Simulation summary

Compound; Symmetry; Case; Theory; Result; experimental value
orthorhombic SbBrCl4; Pmmn; -; r²SCAN+D4; "D_calc 2.93 g cm⁻³; energy above the lowest-energy combination of other phases 27 meV/atom"; -
orthorhombic Rb2TeS2; Imm2; -; r²SCAN+rVV10; net magnetization 0.00 μ_B/atom; -
tetragonal Zr2P2SeS; P4mm; -; r²SCAN; net magnetization 0.00 μ_B/atom; -
BaLa2Ni2O6; I4/mmm; -; r²SCAN+U; "maximum local moment m_max 1.56 μ_B; magnetic polarization J 0.00 T; lowest energy among non-FM spin configurations, referenced to FM -74 meV per magnetic atom"; -
Na3LaO2(O2); P63/mmc; -; r²SCAN; enthalpy of formation -1.98 eV atom⁻¹; -
monoclinic copper oxysulfate; C2/m; -; r²SCAN; "D_calc 4.17 g cm⁻³; energy above the lowest-energy combination of other phases 17 meV/atom; cohesive energy per atom 4.21 eV atom⁻¹"; density = 4.171 g/cm³ (dolerophanite, 298 K, X-ray density, X-ray diffraction)
monoclinic Au3ScCl6; C2/m; -; r²SCAN+rVV10; computed VBM–CBM gap 2.03 eV; -
triclinic H4POCl; P1; -; HSE06; computed VBM–CBM gap 5.14 eV; -
tetragonal Zr2Ni2InSb; I-42d; -; PBE; "D_calc 7.67 g cm⁻³; cohesive energy per atom 5.12 eV atom⁻¹"; -
Sr2Cu3Ga; P6/mmm; -; r²SCAN; volume per atom 22.9 Å³ per atom; -
tetragonal Rb2MnCl5; P4/nmm; double counting: following, kelvin: 600; PBEsol+DMFT at 600 K, paramagnetic; "Eg (DMFT, paramagnetic) 1.4 eV; largest persistent on-site moment along one axis in the paramagnetic DMFT solution 4.0 μ_B; maximum root-mean-square z component of the instantaneous local moment in DMFT 4.12 μ_B"; -
CrB-type nickel monoboride; -; -; PBE; enthalpy of formation -0.24 eV atom⁻¹; formation enthalpy = -46.4 kJ/mol (orthorhombic, 298 K)
ferroelectric LiNbO3; R3c; -; DD-r²SCANH with spin-orbit coupling; computed VBM–CBM gap 5.74 eV; optical gap = 3.78 eV
orthorhombic OsAsP; Pmn2_1; -; r²SCAN; "exothermicity of the O2 uptake reaction 5.21 eV per molecule; gravimetric O2 uptake in the first step 13.5 %"; -
tetragonal TlBi2O4I; P4/mmm; -; vdW-DF-cx; volume per atom 18.3 Å³ per atom; -
AgBr2; C2/m; -; HSEsol; "computed minimum direct energy gap 1.34 eV; D_calc 4.97 g cm⁻³; energy above the lowest-energy combination of other phases 53 meV/atom"; -
W3TeSe5; C2/m; -; r²SCAN+rVV10; net magnetization 0.00 μ_B/atom; -
PdCl2; C2/c; -; HSE06+D3; volume per atom 23.1 Å³ per atom; PdCl2 (Pnnm): volume = 23.33 Å³/atom (diffraction)
monoclinic NaFe11O16; Cm; -; r²SCAN+U; volume per atom 11.0 Å³ per atom; -
monoclinic RbFeS2; C2/c; -; PBE; enthalpy of formation -0.87 eV atom⁻¹; -
trigonal KNa2Be3Sb3; P3m1; -; HSEsol; volume per atom 24.2 Å³ per atom; -
orthorhombic CaMnP2; Amm2; -; r²SCAN; "maximum local moment m_max 3.58 μ_B; magnetic polarization J 0.00 T; lowest energy among non-FM spin configurations, referenced to FM -498 meV per magnetic atom"; -
cubic CsYMgF6; F-43m; -; HSE06; volume per atom 17.0 Å³ per atom; -
rhombohedral NaBe4O2NF2; R-3m; -; r²SCAN+rVV10; volume per atom 7.8 Å³ per atom; -
tetragonal BaTi2As2O; P4/mmm; -; r²SCAN; enthalpy of formation -1.82 eV atom⁻¹; -
orthorhombic Ta3B8; Fmmm; -; r²SCAN; bulk modulus B 278 GPa; -
tetragonal Lu2Au2In; P4/mbm; -; r²SCAN; "shear modulus of elasticity 41 GPa; modulus of elasticity in tension 108 GPa"; -
LuAgSe2; P-421m; -; r²SCAN+rVV10; enthalpy of formation -1.36 eV atom⁻¹; -
BiTaO4; C2/c; -; r²SCAN; "D_calc 9.03 g cm⁻³; energy above the lowest-energy combination of other phases 9 meV/atom; cohesive energy per atom 6.02 eV atom⁻¹"; BiTaO4 (phase not stated): density = 9.149 g/cm³ (from XRD lattice parameters)
cubic indium arsenide; Pm-3m; -; PBE; net magnetization 0.00 μ_B/atom; -
brannerite-type MgV2O6; C2/m; -; r²SCAN; bulk modulus B 59 GPa; -
trigonal Hf3MoRe5; P-3m1; -; r²SCAN; bulk modulus B 262 GPa; -